Calculated properties

Formula	Symmetry	System	Functional	Result	measured
delta-vanadium nitride	-	-	PET-OMAD-S (machine-learned potential)	volume per atom 8.4 Å3/atom	volume 8.79 Å³/atom (diffraction)
NdNi2Sn2	P4/nmm	-	PBE	formation energy from the elements -0.53 eV/atom	-
ordered Ta0.25Nb0.75SSe	P3m1	under biaxial strain of +3.6% in the (0001) plane	PBE+D3(BJ)	unit-cell edge length a 3.485 Å; lattice parameter c 23.97 Å; mass density 5.952 g/cc; average nearest-neighbour interatomic distance 2.545 Å; minimum first-shell coordination distance d_min of Se 2.605 Å; distance from selenium to the furthest atom in its first coordination sphere 2.635 Å	-
Ba2SnRuO6	Fm-3m	-	PBEsol	mean density of states in a window of roughly ±0.2 eV centred on EF 0.449 states/eV per atom; DOS spin polarization near EF -89.98 %; arithmetic mean of the Voigt and Reuss shear moduli 91.58 GPa; E_Hill 229.9 GPa; elastic stiffness c11 299.0 GPa; elastic stiffness c12 85.07 GPa	-
selenium	P3121	under biaxial strain of -1.5% in the (0001) plane	r²SCAN+rVV10	volume per atom 26.3 Å3/atom	unstrained Se (P3121): volume 26.10 Å³/atom (diffraction)
PbGe3	P-4m2	on the lattice of SnGe3	SevenNet-l3i5 (machine-learned potential)	elastic stiffness c44 14.73 GPa; Poisson's ratio (Hill) 0.412; longitudinal sound velocity vl (polycrystalline) 3.645 km/s; isotropic aggregate VS 1.413 km/s; Debye temperature from elastic constants 160.3 K	-
Pt3IrSi4	Pm	-	PBE	mean density of states in a window of roughly ±0.2 eV centred on EF 0.246 states/eV per atom	-
thiospinel CoNi2S4	Fd-3m	under biaxial strain of +1% in the (100) plane	LDA	calculated bandgap energy 0.00 eV	unstrained CoNi2S4 (spinel, Fd-3m): band gap 0 eV (metallic, no gap)
Pb2TiSnO6	Pmm2	under biaxial strain of -0.75% in the (001) plane	PBEsol	distance from titanium to the furthest atom in its first coordination sphere 2.013 Å; relative change in the (001) interplanar spacing 1.100 %	-
Zn4S3Se	P3m1	-	HSE06@PBE	calculated bandgap energy 2.73 eV	-
HfZr2VN4	P4mm	-	WC	magnetic moment 0.20 μB/atom	-
Mg2ZnO3	P-3m1	under biaxial strain of +2% in the (0001) plane	PET-OMat-S (machine-learned potential)	lowest optical-branch frequency at the BZ center (negative for an imaginary mode) 125.7 cm⁻¹	-
ordered MnP0.5As0.5	Pmc21	under biaxial strain of +0.75% in the (001) plane	PBE	unit-cell edge length a 3.329 Å; length of lattice vector b 6.005 Å; lattice parameter c 5.302 Å; mass density 6.760 g/cc; average nearest-neighbour interatomic distance 2.306 Å; minimum first-shell coordination distance d_min of As 2.356 Å	-
L12 Au3Ni	Pm-3m	at p = 6 GPa	PBE	calculated bandgap energy 0.00 eV	-
AlB3N4	Pmm2	at p = 3 GPa	GFN1-xTB (tight binding)	effective mass of electrons 1.14 m_e	-
MnFe2Pt	Pmm2	uniaxial strain ε = -1.5% along [010]	revTPSS	calculated bandgap energy 0.00 eV	-